Task: estimate the HSE06, with the vacuum from r2SCAN+rVV10 result for CuAu-ordered CuAlS2 (100) (against: water).
Answer: HSE06 ionization potential 6.08 eV and electron affinity (EA) from the HSE06 hybrid functional 3.15 eV

Q: What does HSE06, with the vacuum from r2SCAN+rVV10 give for SnGeO2 (001) (P21)?
A: The HSE06 ionization potential is 5.48 eV and the electron affinity (EA) from the HSE06 hybrid functional is 3.05 eV.

Task: estimate the HSE06, with the vacuum from r2SCAN+rVV10 result for CdSiP2 chalcopyrite (110).
Answer: HSE06 ionization potential 5.80 eV and electron affinity (EA) from the HSE06 hybrid functional 3.83 eV

Task: estimate the HSE06, with the vacuum from r2SCAN+rVV10 result for BeGa2Br4 (10-1) (P21) (against: Si).
Answer: HSE06 ionization potential 6.21 eV and electron affinity (EA) from the HSE06 hybrid functional 2.53 eV

Task: estimate the HSE06, with the vacuum from r2SCAN+rVV10 result for LiMoO3Cl (001) (P21/m).
Answer: HSE06 ionization potential 8.96 eV and HSE06 electron affinity of the most stable surface 6.70 eV

Q: What does HSE06, with the vacuum from r2SCAN give for Al2CO (010) (Pmc21)?
A: The HSE06 ionization potential is 4.57 eV and the electron affinity (EA) from the HSE06 hybrid functional is 0.99 eV.

Q: What does HSE06, with the vacuum from r2SCAN+rVV10 give for the (0001) surface of Na2PdCl6 (P-31m)?
A: The HSE06 ionization potential is 8.75 eV and the HSE06 electron affinity of the most stable surface is 5.87 eV.

Q: What does HSE06, with the vacuum from r2SCAN+rVV10 give for As4XeKrO6 (001) (P1)?
A: The HSE06 ionization potential is 6.84 eV and the HSE06 electron affinity of the most stable surface is 1.25 eV.

Task: estimate the HSE06, with the vacuum from r2SCAN+rVV10 result for LiBiO3 (001) (C2/m).
Answer: HSE06 ionization potential 7.98 eV and HSE06 electron affinity of the most stable surface 5.55 eV

Q: What does HSE06, with the vacuum from r2SCAN+rVV10 give for monoclinic GaAlO3 (100) (C2/m) (against: GaAs)?
A: The HSE06 ionization potential is 7.86 eV and the electron affinity (EA) from the HSE06 hybrid functional is 2.67 eV.

Q: What does HSE06, as a correction to r2SCAN+rVV10 give for PbYCuS3 (001) (Pnma) (against: CdTe)?
A: The HSE06 ionization potential is 4.61 eV and the electron affinity (EA) from the HSE06 hybrid functional is 2.12 eV.

Q: What does HSE06, with the vacuum from r2SCAN+rVV10 give for the (001) surface of LiIn(IO3)4 (P-1)?
A: The HSE06 ionization potential is 7.73 eV and the HSE06 electron affinity of the most stable surface is 2.93 eV.

Q: What does HSE06, with the vacuum from r2SCAN+rVV10 give for ThOTe (001) (P4/nmm)?
A: The HSE06 ionization potential is 5.73 eV and the electron affinity (EA) from the HSE06 hybrid functional is 4.84 eV.

Task: estimate the HSE06, with the vacuum from r2SCAN+rVV10 result for CsAs4O6Cl (0001) (P6/mmm).
Answer: HSE06 ionization potential 7.15 eV and HSE06 electron affinity of the most stable surface 2.35 eV

Q: What does HSE06, with the vacuum from r2SCAN+rVV10 give for the (110) surface of ZnTe (F-43m)?
A: The HSE06 ionization potential is 5.64 eV and the electron affinity (EA) from the HSE06 hybrid functional is 3.33 eV.
As measured, it has an ionisation energy of 5.76 eV ((110) face). As measured, ZnTe (F-43m) has an electron affinity of 3.5 eV (approximate value).

Task: estimate the HSE06, with the vacuum from r2SCAN+rVV10 result for WO2Cl2 (100) (Cc).
Answer: HSE06 ionization potential 8.88 eV and electron affinity (EA) from the HSE06 hybrid functional 5.69 eV

Q: What does HSE06, with the vacuum from r2SCAN+rVV10 give for Li8HgCd3Cl16 (001) (Pm)?
A: The HSE06 ionization potential is 8.95 eV and the electron affinity (EA) from the HSE06 hybrid functional is 5.20 eV.

Q: What does HSE06, with the vacuum from r2SCAN+rVV10 give for Tl2Zn3S4 (001) (P-4m2) (against: water)?
A: The HSE06 ionization potential is 4.25 eV and the electron affinity (EA) from the HSE06 hybrid functional is 2.70 eV.

Task: estimate the HSE06, with the vacuum from r2SCAN+rVV10 result for Zn3SbI3 (11-20) (R3m).
Answer: HSE06 ionization potential 5.31 eV and electron affinity (EA) from the HSE06 hybrid functional 3.28 eV